First-principles data

Ga3AlPSb3 (space group Amm2, orthorhombic) (with the lattice vectors of Ga3AlPAs3) was studied in DFT-r2SCAN, where its theoretical lowest direct bandgap equals 0.258 eV.
Within optB86b-vdW, Na2LiSbS4 (space group P-42m) is found to have a theoretical lowest direct bandgap of 2.582 eV.
RbAuO2 (space group Cmcm, orthorhombic) was studied in DD-r2SCANH, where its theoretical lowest direct bandgap equals 5.010 eV.
K3ScCl6 (space group R-3) (+1.6% uniaxial strain along [0001]) was studied in HSE12, where its theoretical lowest direct bandgap equals 6.409 eV, its energy relative to the unstrained structure equals 0.447 meV atom⁻¹ and its σ_uniaxial (tensile > 0) equals 0.292 GPa.
MgAgCl3 (space group P-31m, trigonal) was studied in GW (G0W0@r2SCAN), where its theoretical lowest direct bandgap equals 5.438 eV.
KBaAs (space group F-43m) was studied in TASK, where its theoretical lowest direct bandgap equals 2.506 eV.
NiAs-type baria (space group P6_3/mmc, hexagonal) (+1.2% uniaxial strain parallel to [1-100]) was studied in DFT (LDA), where its theoretical lowest direct bandgap equals 2.412 eV. Experiment gives unstrained BaO (NaCl type, Fm-3m) a smallest direct gap of 3.98 eV (single crystal, 2 K, direct gap at X point).
Ruddlesden-Popper Ba2ZrO4 (space group I4/mmm) was studied in GW (G0W0@PBEsol), where its theoretical lowest direct bandgap equals 4.893 eV.
BaTa2As2O11 (space group R-3m, rhombohedral) (under biaxial strain of -2.4% in the (11-20) plane) was studied in evGW@r2SCAN, where its theoretical lowest direct bandgap equals 5.673 eV.
Within DFT-HSE06, PbZn4Te2Se3 (space group Cm, monoclinic) is found to have a theoretical lowest direct bandgap of 2.299 eV.
Within DD-PBE0+SOC, kesterite-type CZGeS (under biaxial strain of +1% in the (100) plane) is found to have a theoretical lowest direct bandgap of 1.640 eV. In the lab, unstrained Cu2ZnGeS4 (I-4) shows a band gap of 2.25 eV (single crystal, spectroscopic ellipsometry at room temperature).
BaMg2N2 (space group P-3m1, trigonal) (pressure: 6 GPa) was studied in r2SCAN0, where its theoretical lowest direct bandgap equals 3.147 eV.